Computed values

Q: What does r²SCAN give for Au$_5$Cu$_4$Bi [P3m1]?
A: The mean atomic volume is 17 A^3/atom.

Q: What does r²SCAN give for A15 Cr$_3$Ge (-3% equibiaxial strain in (111))?
A: The mean atomic volume is 11 A^3/atom.

Q: What does PET-MAD-S 1.6 (machine-learned potential) give for Zr3W3C5 [Cm] (+1% biaxial strain in the (001) plane)?
A: The mean atomic volume is 13 A^3/atom.

Task: estimate the optB88-vdW result for Hf$_2$SiGe [Fm$\bar{3}$m] (under 12 GPa pressure).
Answer: mean atomic volume 17 A^3/atom

Task: estimate the GGA-PBEsol result for YSc2SiC [P4/mmm].
Answer: mean atomic volume 18 A^3/atom

In the lab, PuPt2 (Fd-3m) shows a volume of 18.53 Å³/atom (diffraction).
Q: What does MACE-MPA-0 (machine-learned potential) give for cubic Laves phase PuPt$_2$?
A: The mean atomic volume is 19 A^3/atom.

Task: estimate the r²SCAN result for H$_4$SnNI$_3$ [R3].
Answer: mean atomic volume 28 A^3/atom

Measurements on Ni (Fm-3m) find a volume of 10.94 Å³/atom (293 K, diffraction).
Task: estimate the r²SCAN result for Ni.
Answer: mean atomic volume 11 A^3/atom